Simulation summary

Crystal & Symmetry & System & Theory & Remark & Result & expt. \\
\hline
Sn3Ge2C & I-4m2 & - & PET-OMAD-S (machine-learned potential) & - & cell volume per atom 24 Å³ per atom & - \\
orpiment (As$_{2}$S$_{3}$) & - & - & DFT (LDA) & doubtful: it relaxed to a cell whose proportions differ from the given one's by over 8% & cell volume per atom 21 Å³ per atom & volume = 23.14 Å³/atom (diffraction) \\
Al$_{8}$LaMg$_{3}$ & P3m1 & - & DFT (LDA) & - & density of states N(E) averaged over approximately E$_{F}$ ± 0.4 eV 0.427 states/eV per atom & - \\
RbTlS2 & P-6m2 & - & DFT-PBEsol & without LO-TO splitting & highest Γ-point phonon frequency 486 cm⁻¹ & - \\
Cu3ZnGa2 & P4/mmm & - & MACE-MPA-0 (machine-learned potential) & - & formation energy from the elements 0.0 eV/atom & - \\
In$_{5}$P$_{4}$Sb & I$\bar{4}$m2 & -2% biaxial strain in the (001) plane & HSE12 & - & theoretical minimum direct band gap 0.954 eV & - \\
AgTeTl & Pnma & - & DFT-PBEsol & - & frequency of the lowest Γ-point optical mode (negative values denote imaginary frequencies) 24.22 cm⁻¹ & - \\
CaAl2C2 & P-3m1 & -3.6% biaxial strain in the (0001) plane & DFT-r2SCAN & - & cell volume per atom 12 Å³ per atom & - \\
Mg6ZnO7 & I4/mmm & - & PET-OMAD-S (machine-learned potential) & - & shear modulus (VRH average) 118.5 GPa; VRH-averaged elastic modulus E 287.8 GPa; elastic stiffness c11 340.1 GPa; elastic stiffness c12 55.66 GPa; elastic stiffness c13 107.2 GPa; elastic stiffness c33 291.6 GPa & - \\
KCuTe & P-6m2 & - & DFT-PBEsol & - & elastic stiffness c13 9.74 GPa; elastic stiffness c33 39.05 GPa; elastic stiffness c44 12.27 GPa; Poisson's ratio ν$_{H}$ in the Hill approximation 0.252; polycrystalline longitudinal elastic wave velocity v$_{l}$ 3.629 km/s; polycrystalline transverse sound velocity 2.090 km/s & - \\
Cd$_{2}$Hg$_{2}$MgS$_{6}$Zn & Cm & -3% biaxial strain in the (001) plane & DFT-r2SCAN & - & cell volume per atom 23 Å³ per atom & - \\
Ag$_{2}$B & P6$_{3}$/mmc & - & SevenNet-0 (machine-learned potential) & - & cell volume per atom 15 Å³ per atom & - \\
InSb & Cmcm & +1.2% biaxial strain in the (010) plane & DFT (LDA) & - & density of states N(E) averaged over approximately E$_{F}$ ± 0.4 eV 0.430 states/eV per atom & - \\
Cd$_{2}$GaLiS$_{4}$ & I$\bar{4}$2m & +3% biaxial strain in the (001) plane & PET-OMat-S (machine-learned potential) & - & total energy per atom referenced to zero strain 5.927 meV per atom; average in-plane normal stress (+ tensile, − compressive) 1.268 GPa & - \\
AlCu$_{4}$Ti & Cmmm & - & DFT-r2SCAN & - & density of states N(E) averaged over approximately E$_{F}$ ± 0.2 eV 0.289 states/eV per atom; polarization-averaged intraband plasma energy 3.698 eV; orientation-averaged ρλ product 18.16 10⁻¹⁶ Ω m² & - \\
awaruite (FeNi$_{3}$) & - & +2.4% biaxial strain in the (001) plane & EAM (force field) & - & cell volume per atom 11 Å³ per atom & unstrained FeNi3 (Pm-3m): volume = 11.14 Å³/atom (diffraction) \\
HfNb3S8 & C2/m & - & HISS & - & theoretical energy band gap 0.0 eV & - \\
GaN$_{2}$Sc & P4/nmm & - & DFT-r2SCAN & - & theoretical energy band gap 0.8 eV & - \\
BrCaI$_{3}$K$_{2}$ & Cm & - & DFT-r2SCAN & - & crystal density 3.496 g/cc; mean NN distance 3.176 angstrom; lattice constant a 14.34 angstrom; cell length b 4.516 angstrom; lattice parameter c 9.693 angstrom; β (conventional cell) 118.8 ° & - \\
BBiIn$_{4}$P$_{4}$ & Imm2 & - & DFT-HSE06 & - & theoretical energy band gap 0.0 eV & - \\
CuGa$_{2}$Ti & P4/mmm & - & PET-OMAD-S (machine-learned potential) & - & elastic stiffness c44 57.94 GPa; Poisson's ratio ν$_{H}$ in the Hill approximation 0.287; polycrystalline longitudinal elastic wave velocity v$_{l}$ 5.035 km/s; polycrystalline transverse sound velocity 2.751 km/s; θ$_{D}$ from elastic constants 378.7 K & - \\
Ag$_{5}$Pb & R32 & - & DFT-r2SCAN & - & B$_{0}$ 85 GPa & - \\
NbPSe & Immm & - & DFT-HSE06 & - & cell volume per atom 17 Å³ per atom & volume = 17.15 Å³/atom (diffraction) \\
BN$_{4}$PSi & R3 & - & DFT-PBEsol & - & theoretical energy band gap 4.1 eV & - \\
PdNi2AgIn2 & Cmmm & - & HSE03 & - & density of states N(E) averaged over approximately E$_{F}$ ± 0.2 eV 0.352 states/eV per atom & - \\
MgTe$_{2}$Zn & Pmn2$_{1}$ & - & DFT (LDA) & - & cell volume per atom 30 Å³ per atom & - \\
Hf$_{2}$S$_{5}$SeZr & Cm & - & BEEF-vdW & - & theoretical energy band gap 1.0 eV & - \\
Al$_{2}$BGaN$_{4}$ & I$\bar{4}$ & -1% biaxial strain in the (001) plane & AM05 & - & cell volume per atom 9 Å³ per atom & - \\
α-Li$_{2}$O & - & +4.5% uniaxial strain along [001] & BLYP & without LO-TO splitting & highest Γ-point phonon frequency 514 cm⁻¹ & unstrained Li2O (antifluorite, Fm-3m): highest zone-centre phonon = 520 cm⁻¹ (powder, Raman spectroscopy) \\
CdNi$_{4}$Pd$_{2}$Zn$_{5}$ & I4/mmm & - & SevenNet-0 (machine-learned potential) & - & polycrystalline transverse sound velocity 1.681 km/s; θ$_{D}$ from elastic constants 238.2 K & - \\
Au$_{2}$CdS$_{4}$Si & I$\bar{4}$2m & - & PET-OMat-S (machine-learned potential) & - & cell volume per atom 22 Å³ per atom & - \\
SnBr2 & C2/m & at 4 GPa & DFT-HSE06 & - & theoretical energy band gap 1.9 eV & SnBr2 (Pnma) at ambient pressure: band gap = 3.4 eV \\